Calculated properties

At the PBEsol level, a sheet of TlI (+0.5% biaxial strain in its plane) shows an E$_{vac}$ − E$_{CBM}$ of 2.64 eV.

At the PBE0@PBE level, LaYAl2O6 (Imm2) shows a computed band gap E$_g$ of 6.80 eV.

At the mBJ level, La2LuAlO6 (P-6m2) (remark: doubtful) shows a directional harmonic mean hole mass ⟨1/m$_h$*⟩⁻¹ of 2.748 m_0.

At the RPBE level, Mn6GeSi (P4/mmm) (remark: not the ground state) shows a net spin moment of 1.32 Bohr magnetons per atom.

According to revPBE, K$_2$MgHfO$_4$ (C2/m) (remark: doubtful) has a directional harmonic mean hole mass ⟨1/m$_h$*⟩⁻¹ of 2.120 m_0.

According to rigid-ion Morse (force field), rutile (titanium dioxide) (under biaxial strain of -3% in the (100) plane) (remark: without LO-TO splitting) has an ω$_{max}$(Γ) of 918 cm^-1. Experimentally, unstrained TiO2 (rutile, P42/mnm) has a highest zone-centre phonon of 826 cm⁻¹ (single crystal, B2g mode).

According to PBE+D3, PbSnBr$_6$ (R3) has a formation enthalpy of -0.96 eV atom⁻¹.

According to PBEsol, an isolated sheet of SnHgSeTe (in-plane ε$_{xx}$ = ε$_{yy}$ = +1.5%) (remark: doubtful) has an E$_{vac}$ − E$_{CBM}$ of 4.64 eV.

According to PET-OMat-S (machine-learned potential), cobalt(III) phosphate (P3$_1$21) has a lowest ω$_{opt}$(Γ) (< 0 if imaginary) of 42.85 cm^-1.

At the PBEsol level, MoTaNbC3 (P3m1) shows a formation enthalpy of -0.41 eV atom⁻¹.

According to PET-OMAD-S+D3(BJ) (machine-learned potential), InGa7Se4S4 (Cm) (+2% uniaxial strain along [010]) has an average volume per atom of 22.4 Å3/atom.

At the r²SCAN+D3(BJ) level, ordered HfMoS$_{1.5}$Te$_{2.5}$ (Pm) shows an average volume per atom of 25.1 Å3/atom.

At the SevenNet-0 (machine-learned potential) level, SnGe (P63mc) shows an average volume per atom of 30.0 Å3/atom.

At the LDA level, silicon carbide (P6$_3$/mmc) shows a formation enthalpy of 0.36 eV atom⁻¹. As measured, SiC (β, cubic, F-43m) has a formation enthalpy of -65.3 kJ/mol, or -0.338 eV/atom (298 K).

At the PBEsol level, ordered Sn$_{0.5}$Si$_{0.5}$O$_2$ (P2$_1$) (-1.5% axial strain in the [001] direction) shows a computed minimum vertical band gap of 3.138 eV.

According to PBE+U, manganese(III) oxide (Ia-3) (+0.75% axial strain in the [001] direction) has a maximum site-projected spin moment of 4.005 μ_B. In experiments on unstrained Mn2O3 (Pbca), the ordered moment is 4.2 μB (for Mn, 2 K, neutron powder diffraction).

At the GW (G0W0 from PBEsol) level, GaAlO$_3$ (R3c) shows a computed band gap E$_g$ of 6.17 eV. Measurements on GaAlO3 (alloy, R-3c) find a band gap of 6.45 eV (film, XPS energy-loss onset).

According to PBE, wurtzite cadmium selenide (P6$_3$mc) (under biaxial strain of -2.4% in the (0001) plane) has an out-of-plane strain ε$_⊥$ for the (0001) orientation of 2.043 %.

At the r2SCAN level, RbAg4In6 (P-6m2) shows an average volume per atom of 24.3 Å3/atom.

At the r2SCAN level, hafnium nitride (P6$_3$/mmc) shows an average volume per atom of 11.5 Å3/atom. When HfN (Fm-3m) is measured, the volume is 11.53 Å³/atom (diffraction).

At the PBEsol level, indium oxide (P3$_1$21) (under biaxial strain of -1% in the (11-20) plane) shows a m$_e$* of 0.13 m_0. Measurements on unstrained In2O3 (Ia-3) find an electron mass of 0.3 m_e (density-of-states).

At the PBEsol level, Y$_3$Sc$_2$GaN$_6$ (P3m1) (under biaxial strain of -1.6% in the (11-20) plane) shows an average volume per atom of 12.2 Å3/atom.

According to PBE+U, CsKMnF$_4$ (P4/mmm) has a maximum site-projected spin moment of 4.660 μ_B.

At the GW (G0W0 from PBE) level, calcium hafnate (Pm-3m) (keeping the CaTiO$_3$ lattice) (remark: doubtful: the k-points may have missed a band edge, or a crossing of bands) shows a computed band gap E$_g$ of 5.86 eV.

According to PET-OMAD-S (machine-learned potential), In$_2$B$_3$P$_5$ (Imm2) has an incompressibility of 110 GPa.

According to LAK, CaFe$_2$PAs (I4mm) has an average volume per atom of 15.6 Å3/atom.

According to r2SCAN, NiPdRh$_4$S$_8$ (F-43m) has a mean density of states in a window of roughly ±0.4 eV centred on E$_F$ of 0.610 states/eV per atom.

At the PBEsol level, TiNbAlC (P-3m1) (under biaxial strain of +0.75% in the (0001) plane) shows an average volume per atom of 14.1 Å3/atom.

According to PBEsol, Ge$_2$Sb$_2$S$_5$ (Cm) (+0.8% axial strain in the [001] direction) has an average volume per atom of 22.5 Å3/atom.

At the WC level, cubic cobalt(II,III) oxide (remark: not the ground state) shows a maximum site-projected spin moment of 2.210 μ_B. Experimentally, it has an ordered moment of 3.4 μB (spinel, for Co, neutron diffraction).

According to vdW-DF, Ga3AlN4 (P-43m) (remark: without LO-TO splitting) has an ω$_{max}$(Γ) of 666 cm^-1.

According to PBE, Dy$_2$Fe$_2$AlGe$_4$ (Cmce) has a formation enthalpy of -0.43 eV atom⁻¹.